Crystal & Symmetry & Case & Method & Remark & Result & measured \\
\hline
Ag$_2$ZnSiTe$_4$ & I-4 & - & HSE06 & - & computed minimum direct energy gap 1.52 eV; bandgap calculated with spin–orbit coupling (SOC) 1.30 eV & - \\
Ba$_3$La$_4$O$_9$ & R3 & - & HSE06 & - & computed minimum direct energy gap 4.40 eV; ρ 5.87 g/cm³; signed distance to the hull of all other phases (positive above) 47 meV atom⁻¹ & - \\
MgAl$_2$ZrN$_4$ & R-3m & - & r2SCAN & - & ρ 4.18 g/cm³; signed distance to the hull of all other phases (positive above) 185 meV atom⁻¹; cohesion energy 5.65 eV atom⁻¹ & - \\
Ag$_2$Te$_2$S & C2/m & - & r2SCAN+rVV10 & - & shear modulus G 8 GPa; elastic modulus 22 GPa & - \\
Zr$_4$BN & C2/m & - & r2SCAN & - & V/N 16.8 Å^3/atom & - \\
MgHgS$_2$ & I-42d & - & r2SCAN+rVV10 & - & formation energy per atom -0.92 eV atom⁻¹ & - \\
tritin tetraoxide & P2$_1$/c & - & HSE06 & - & computed minimum direct energy gap 2.76 eV; bandgap calculated with spin–orbit coupling (SOC) 2.48 eV & Sn3O4 (P21/c): band gap = 2.61 eV (nanostructure, diffuse reflectance) \\
β-SnSe & Cmcm & - & HSE06 & - & computed band gap 0.53 eV & SnSe (Pnma): band gap = 0.9 eV (approximate) \\
Ta$_2$MoC$_3$ & P6$_3$/mmc & - & r2SCAN & - & shear modulus G 202 GPa; elastic modulus 507 GPa & - \\
Mg$_{11}$CdZn$_{12}$O$_{24}$ & Pm & (10-1) surface plane & r2SCAN+rVV10 & about 0.6 eV less on a face of like energy & ionization energy (IE) calculated with a semilocal XC functional 6.68 eV; semilocal electron affinity χ = E$_{vac}$ − E$_C$ 4.30 eV & - \\
Na2Y2Hg3 & P4/mmm & - & r2SCAN+rVV10 & - & total magnetic moment per atom 0.00 μ_B/atom & - \\
Mg13Ni4VO18 & C2/m & - & r2SCAN+U & - & compression modulus 177 GPa & - \\